With GFN1-xTB (tight binding), we obtain for AuCu₇ (space group Fm3̄m) a minimum optical phonon frequency ω_min at the Γ point (imaginary modes negative) of 63.99 cm⁻¹. Calculations on 4H-ZnS with PBE0 yield a calculated energy gap of 4.23 eV. In the lab, it shows a band gap of 3.85 eV (4H). Calculations on VMnFeIn (space group F4̄3m) with DFT (PBEsol) (remark: doubtful) yield a minimum optical phonon frequency ω_min at the Γ point (imaginary modes negative) of 168.8 cm⁻¹. Calculations on SrSnS₃ (space group Cmcm) with hybrid DFT (HSE06) yield a formation energy of -1.14 eV/atom. Calculations on C₅N₄ (space group R3c) with PET-MAD-S 1.6+D3(BJ) (machine-learned potential) yield a K0 of 7 GPa. As measured, it has a bulk modulus of 4.4 GPa (equation of state under compression). Calculations on Ag₁₂CuAu (space group Cmmm) (-0.5% uniaxial strain parallel to [100]) with SevenNet-l3i5 (machine-learned potential) yield an energy difference ΔE with respect to the unstrained lattice of 0.059 meV atom⁻¹ and a longitudinal stress in uniaxial tension (+) or compression (−) of -0.208 GPa. Calculations on NbPt₃ (space group I4/mmm) (under biaxial strain of +2.4% in the (001) plane) with vdW-DF3-opt1 yield a Fermi-surface average of vF of 4.412 10⁵ m/s. Calculations on B₄NP₂As (space group P3m1) with DFT (r2SCAN) yield a formation energy of -0.15 eV/atom. With MACE-MPA-0 (machine-learned potential), we obtain for Cs2ScRuO6 (space group Fm-3m) (remark: without LO-TO splitting) a highest phonon wavenumber at q = 0 (without LO–TO splitting) of 637 cm⁻¹. With DFT (PBEsol), we obtain for Ba2Na4Sn2SeS5Te2 (space group Cm) a harmonic mean of the directional hole effective masses of 1.254 m0. With WC, we obtain for In₃Al₂PSb₄ (space group C2) (under biaxial strain of -3% in the (001) plane) (remark: doubtful) a conduction-band effective mass of 0.05 m0. Calculations on BaTiPb₂O₆ (space group F4̄3m) with hybrid DFT (HSE06) yield a formation energy of -2.04 eV/atom.